We ran r²SCAN+U on CuTa<sub>2</sub>O<sub>6</sub> (#60) and found that its highest magnetic moment on any atom is 0.75 μ_B, its magnetisation μ<sub>0M</sub> is 0.00 T and its E(lowest non-FM order) − E(FM) is -2 meV per magnetic atom.
We ran r²SCAN on VMn<sub>2</sub>Co<sub>3</sub>Ge<sub>2</sub>P (#38) and found that its highest magnetic moment on any atom is 3.49 μ_B, its magnetisation μ<sub>0M</sub> is 1.15 T, its abs((N_↑ − N_↓)/(N_↑ + N_↓)) at E<sub>F</sub> is 16 % and its E(lowest non-FM order) − E(FM) is 40 meV per magnetic atom.
We ran r²SCAN+U on Y<sub>5</sub>Mo<sub>2</sub>O<sub>12</sub> (#5) and found that its highest magnetic moment on any atom is 0.71 μ_B, its magnetisation μ<sub>0M</sub> is 0.05 T and its E(lowest non-FM order) − E(FM) is 116 meV per magnetic atom.
We ran PBEsol on FeCoB<sub>2</sub> (#26) and found that its highest magnetic moment on any atom is 0.96 μ_B, its magnetisation μ<sub>0M</sub> is 0.39 T, its abs((N_↑ − N_↓)/(N_↑ + N_↓)) at E<sub>F</sub> is 69 % and its E(lowest non-FM order) − E(FM) is 19 meV per magnetic atom.
We ran r²SCAN+U on Fe3WO6 (P1) (remark: the magnetic order is undecided) and found that its highest magnetic moment on any atom is 3.41 μ_B, its magnetisation μ<sub>0M</sub> is 0.42 T and its E(lowest non-FM order) − E(FM) is -25 meV per magnetic atom.
When Sr<sub>3</sub>Co<sub>4</sub>Ge<sub>4</sub> (#217) is calculated with r²SCAN, the highest magnetic moment on any atom is 1.34 μ_B, the magnetisation μ<sub>0M</sub> is 0.00 T, the abs((N_↑ − N_↓)/(N_↑ + N_↓)) at E<sub>F</sub> is 0.00 % and the E(lowest non-FM order) − E(FM) is -53.5 meV per magnetic atom.
We ran r²SCAN on La<sub>3</sub>AlCrTe<sub>7</sub> (#173) (remark: the magnetic order is undecided) and found that its highest magnetic moment on any atom is 3.77 μ_B, its magnetisation μ<sub>0M</sub> is 0.12 T, its abs((N_↑ − N_↓)/(N_↑ + N_↓)) at E<sub>F</sub> is 100 % and its E(lowest non-FM order) − E(FM) is 2 meV per magnetic atom.
When Ba<sub>16</sub>Mn<sub>8</sub>O<sub>25</sub> (#3) is calculated with r²SCAN+U, the highest magnetic moment on any atom is 3.86 μ_B, the magnetisation μ<sub>0M</sub> is 0.00 T and the E(lowest non-FM order) − E(FM) is -81 meV per magnetic atom.
We ran r²SCAN on TiVFe<sub>4</sub>Si<sub>2</sub> (#123) and found that its highest magnetic moment on any atom is 0.86 μ_B, its magnetisation μ<sub>0M</sub> is 0.00 T, its abs((N_↑ − N_↓)/(N_↑ + N_↓)) at E<sub>F</sub> is 0.00 % and its E(lowest non-FM order) − E(FM) is -28 meV per magnetic atom.
When K3FeO4 (Pnma) is calculated with r²SCAN+U (remark: the magnetic order is undecided), the highest magnetic moment on any atom is 2.29 μ_B, the magnetisation μ<sub>0M</sub> is 0.26 T and the E(lowest non-FM order) − E(FM) is 1 meV per magnetic atom.
We ran r²SCAN+U+rVV10 on LiMoF4 (P21/c) and found that its highest magnetic moment on any atom is 1.70 μ_B, its magnetisation μ<sub>0M</sub> is 0.00 T and its E(lowest non-FM order) − E(FM) is -1 meV per magnetic atom.
When CuCrO2 (R-3m) is measured, the ordered moment is 2.8 μB (for Cr, give or take 0.2, the largest moment of an elliptical helix, at 5 K, by neutron diffraction, on a single crystal). When CuCrO2 (R-3m) is calculated with r²SCAN+U, the highest magnetic moment on any atom is 2.44 μ_B, the magnetisation μ<sub>0M</sub> is 0.00 T and the E(lowest non-FM order) − E(FM) is -7 meV per magnetic atom.